{"formula": "Mn3Au4", "sg": "I4/mmm", "case": "(110) surface, 4.7 Å film", "xc": "GAM", "remark": "not the ground state", "calculated band gap E_g [eV]": 0.00}
{"formula": "Co₂Pt₃Ni", "sg": "P4/mmm", "xc": "DFT (r2SCAN)", "DOS within ~0.4 eV of E_F [states/eV per atom]": 0.914, "near-E_F spin polarization [%]": -63.70, "highest spin magnetic moment among all atomic sites [μ_B]": 2.173}
{"formula": "Pt3SSe3Te2", "sg": "Cm", "xc": "rVV10", "DOS within ~0.4 eV of E_F [states/eV per atom]": 0.302}
{"formula": "ZrFe₂Al", "sg": "Immm", "xc": "DFT (PBEsol)", "volume per atom [Å^3/atom]": 13.4}
{"formula": "Ni₂AuInSb", "sg": "P3m1", "case": "(11-20) surface plane, slab thickness = 6.3 Å", "xc": "DFT (LDA)", "workfunction [eV]": 4.71}
{"formula": "PdGa₃", "sg": "Cmcm", "xc": "PET-MAD-S 1.6 (machine-learned potential)", "remark": "without LO-TO splitting", "ω_max(Γ) [1/cm]": 230}
{"formula": "CaMg5Se6", "sg": "C2/m", "xc": "DFT (r2SCAN)", "electron band mass [m_e]": 0.36}
{"formula": "Ca₄Fe₄P₄C₃N", "sg": "I4mm", "xc": "PET-OMat-S (machine-learned potential)", "volume per atom [Å^3/atom]": 14.2}
{"formula": "Fe₅S₄", "sg": "I4/m", "xc": "MS1", "DOS within ~0.4 eV of E_F [states/eV per atom]": 0.497, "near-E_F spin polarization [%]": 34.65, "highest spin magnetic moment among all atomic sites [μ_B]": 1.156}
{"formula": "La4SbSe3", "sg": "I4/mmm", "case": "Sn substituting for Sb, 1 in 5", "xc": "DFT (r2SCAN)", "DOS within ~0.4 eV of E_F [states/eV per atom]": 0.543}
{"formula": "zinc blende boron arsenide", "case": "In-on-B substitution (In_B), 1/27 substitution", "experiment": "undoped BAs (zincblende, F-43m): band gap = 1.83 eV (single crystal, UV-Vis transmission)", "xc": "GFN1-xTB (tight binding)", "calculated largest gap near E_F [eV]": 0.966, "calculated E_gap (HOMO-LUMO) [eV]": 0.966}
{"formula": "Ag₅Au₃Al₆", "sg": "Amm2", "xc": "mBEEF", "remark": "doubtful: it includes the strain energy of another functional's geometry", "ΔE_mix vs. I4/mmm Au₄Al₃ and I4/mmm Ag₄Al₃ [meV atom⁻¹]": -5.346}
{"formula": "In2Al2N3P", "sg": "Pm", "case": "neutral Al-on-In antisite (next to 2 N and 2 P), under -2.4% of biaxial strain in the (001) plane (on the ordered crystal's own axes), 32-atom cell, from the pure elements", "xc": "optB88-vdW", "remark": "doubtful: it includes the strain energy of another functional's geometry", "E_form [eV]": -3.81}
{"formula": "Li₂YBiTe₄", "sg": "P2/m", "case": "Ti-on-Bi substitution (Ti_Bi), 1/4 substitution", "xc": "r2SCAN+D3(BJ)", "total spin magnetic moment of the cell [μ_B]": 1, "highest spin magnetic moment among all atomic sites [μ_B]": 0.990}
{"formula": "WMoRh2", "sg": "Pmm2", "case": "neutral Mo vacancy, 32-atom cell", "xc": "TM", "DOS within ~0.4 eV of E_F [states/eV per atom]": 0.842}
{"formula": "MgZn₄CdHg₄Se₄Te₆", "sg": "P1", "xc": "DFT (LDA)", "m_h* (harmonic average over directions) [m_e]": 0.117, "ΔE_mix vs. P1 Zn₂CdHg₂Se₂Te₃ and P1 MgZn₂Hg₂Se₂Te₃ [meV atom⁻¹]": -3.334}
{"formula": "NiCuAl₂", "sg": "Fm-3m", "case": "(110) surface plane, slab thickness = 8.2 Å", "xc": "PET-OMat-S (machine-learned potential)", "surface energy γ [J/m²]": 1.25}
{"formula": "NaSe", "sg": "P63/mmc", "case": "(11-20) surface, 7.0 Å film", "xc": "DFT (r2SCAN)", "ionization potential [eV]": 4.39}
{"formula": "Hf₄ZrS₄Se₆", "sg": "Cm", "case": "two-dimensional crystal, number of layers: 1", "xc": "r2SCAN+rVV10+SOC", "EA [eV]": 5.07}
{"formula": "ε-tantalum nitride", "sg": "P-62m", "case": "Li-on-Ta substitution (Li_Ta) (6-fold site), 1/18 substitution", "xc": "DFT (r2SCAN)", "lattice constant a [angstrom]": 5.197, "cell length c [angstrom]": 2.900, "average bond length at the dopant site (6 nearest neighbors) [angstrom]": 2.197, "ΔV_atom/V_atom [%]": -0.460}
{"formula": "CdSn₃Zn₂O₆", "sg": "Pm", "xc": "DFT (r2SCAN)", "calculated largest gap near E_F [eV]": 0.595, "calculated E_gap (HOMO-LUMO) [eV]": 0.595}
{"formula": "Hf2Ge", "sg": "I4/mcm", "case": "Mg substituting for Hf, 1 in 16", "xc": "DFT (r2SCAN)", "energy of substitution [eV]": 1.85}
{"formula": "Ta₂Rh₃", "sg": "Fdd2", "case": "(010) surface plane, slab thickness = 6.6 Å", "xc": "r2SCAN+SOC", "DOS within ~0.2 eV of E_F [states/eV per atom]": 0.899}
{"formula": "MgCdHg₂Te₄", "sg": "P-42m", "case": "In-on-Cd substitution (In_Cd), 1/4 substitution", "xc": "rSCAN", "remark": "doubtful: it includes the strain energy of another functional's geometry", "energy of substitution [eV]": 0.88}